DFT results

rutile-type ZrO2, pressure: 6 GPa by DFT-HSE06 -> calculated electronic band gap 5.25 eV [experimental value: ZrO2 (phase not stated) at ambient pressure: band gap 5.6 eV (nominal reported gap)]
Mg3N2 (R-3c, no. 167) by DFT-HSE06 -> calculated electronic band gap 2.32 eV [experimental value: Mg3N2 (Ia-3): band gap 2.8 eV]
Mg2AuAg (Fm-3m) by DFT (LDA) -> calculated electronic band gap 0.00 eV
B3PAsSb (P3m1, no. 156), -0.8% [0001] uniaxial strain by DFT-HSE06 -> calculated electronic band gap 1.13 eV
N3Cl (Cmc2_1, no. 36), pressure: 8 GPa by DFT-r2SCAN -> calculated electronic band gap 2.16 eV
Ca4GeTe5 (I4/mmm) by DD-RSH-CAM -> calculated electronic band gap 1.47 eV
NbMo2 (Fmmm) by vdW-DF2 -> calculated electronic band gap 0.00 eV
Lu2O2Se (P-3m1) by DFT-HSE06 -> calculated electronic band gap 3.03 eV